Computed values

Compound	Symmetry	Case	Method	Remark	Result	experimental value
BeHg3S4	No. 121	(001) plane strained biaxially by -0.5%	HLE16	-	calculated band gap 1.6 eV	-
AgAlSnTe4	No. 82	-	GGA-PBEsol	-	elastic constant C13 24.37 GPa; elastic constant C33 43.06 GPa; elastic constant C44 22.42 GPa; Poisson's ratio (Hill average) 0.276; longitudinal speed of sound in a polycrystal 2.930 km/s; transverse speed of sound in a polycrystal 1.631 km/s	-
SbRh3	No. 221	(001) plane strained biaxially by -2.4%	PBEsol+SOC	-	calculated band gap 0.0 eV	-
Al4PBiSb2	P-4m2	-	DFT-LDA	-	elastic Debye temperature 287.2 K	-
Zr8CuAgGa2	No. 89	-	PET-OMat-S (machine-learned potential)	-	bulk modulus 96 GPa	-
La2CaSnO6	R-3	on the lattice of La2PbSnO6	HSE06+BSE	-	refractive index at 589 nm with excitons 2.058	-
Ni6TaSb	No. 65	in the unit cell of Ni6BiSb	HSE06 hybrid DFT	doubtful: it relaxed to a cell whose proportions differ from the given one's by over 8%	calculated band gap 0.0 eV	-
AlB2-type calcium disilicide	-	-	HSE06 hybrid DFT	-	calculated band gap 0.0 eV	CaSi2 (6-layer polytype, R-3m): band gap = 0 eV (metallic, no gap)
TaRhIr2	No. 123	-	GGA-PBEsol	-	resistivity times mean free path, ρλ (mean over directions) 11.74 10⁻¹⁶ Ω m²; resistivity times mean free path, ρλ (in the basal plane) 11.17 10⁻¹⁶ Ω m²; resistivity times mean free path, ρλ (along c) 13.07 10⁻¹⁶ Ω m²; Poisson's ratio (Hill average) 0.243; longitudinal speed of sound in a polycrystal 5.656 km/s; transverse speed of sound in a polycrystal 3.294 km/s	-
AlB3P2Sb2	Cmm2	-	PET-OMat-S (machine-learned potential)	without LO-TO splitting	top optical phonon 614 cm-1	-
Ca2Rh	I4/mcm	-	DFT-LDA	-	density of states within about 0.2 eV of the Fermi level 0.570 states/eV per atom	-
Sc2YAl2N5	No. 160	(0001) plane strained biaxially by -1.5%	PET-OMat-S+D3(BJ) (machine-learned potential)	-	energy relative to the unstrained cell 7.649 meV/atom; mean in-plane stress, positive in tension -7.936 GPa	-
InGaAl2P4	No. 8	-	WC	-	volume 22 Å³/atom	-
IrPd2Zn	No. 139	-	r2SCAN meta-GGA	-	calculated band gap 0.0 eV	-
magnesium cyanamide	No. 166	(11-20) plane strained biaxially by -1%	r2SCAN meta-GGA	-	energy relative to the unstrained cell 2.349 meV/atom; mean in-plane stress, positive in tension -3.183 GPa	-
CdHg5Te6	No. 156	uniaxial [0001] strain of -0.8%	GGA-PBEsol	-	calculated band gap 0.0 eV	-
MgRuCuSn	No. 216	-	rev-vdW-DF2	without LO-TO splitting	top optical phonon 270 cm-1	-
Ge5C	No. 44	-	DFT-LDA	-	density of states within about 0.4 eV of the Fermi level 0.064 states/eV per atom; highest zone-centre vibration of the computed cell 648.2 cm⁻¹	-
Ca4Ga6O13	No. 217	-	r2SCAN meta-GGA	-	lowest optical phonon at the zone centre (negative if imaginary) 47.32 cm⁻¹	-
Rb2VCl3F	No. 71	uniaxial [001] strain of +0.8%	mBEEF	not the ground state	largest spin moment on one atom 2.700 μB	-
ScIr2Al3	No. 191	-	DFT-LDA	-	volume 16 Å³/atom	-
Mg2Zn4S5Se	P3m1	-	TASK	-	mean electron mass 0.25 m_e	-
HfV3S3Se5	Pm	-	rVV10	-	calculated band gap 0.0 eV	-
TaNiCo4	No. 216	-	r2SCAN+rVV10	-	net moment 1.0 μB/atom	-
HfSn3Zr4C2	No. 69	-	mBEEF	-	energy of formation 0.0 eV/atom	-
Ca2LaAgF8	No. 139	-	r2SCAN+D4	-	static permittivity 8	-
HfRu2P2	No. 139	-	PET-MAD-S 1.6 (machine-learned potential)	without LO-TO splitting	top optical phonon 547 cm-1	-
Rh3Sn	No. 139	-	WC	-	volume 15 Å³/atom	-
LiSr2NTe	No. 123	-	SevenNet-l3i5 (machine-learned potential)	without LO-TO splitting	top optical phonon 444 cm-1	-
SrBrCl	F-43m	-	HSE06 hybrid DFT	doubtful: it includes the strain energy of another functional's geometry	energy of mixing from SrCl2 and SrBr2 in the Fm-3m structure 17.19 meV/atom	-
YScAl2N4	No. 12	-	PET-OMat-S+D3(BJ) (machine-learned potential)	without LO-TO splitting	top optical phonon 671 cm-1	-
IrPTe	No. 198	-	GGA-PBEsol	-	bulk modulus 175 GPa	-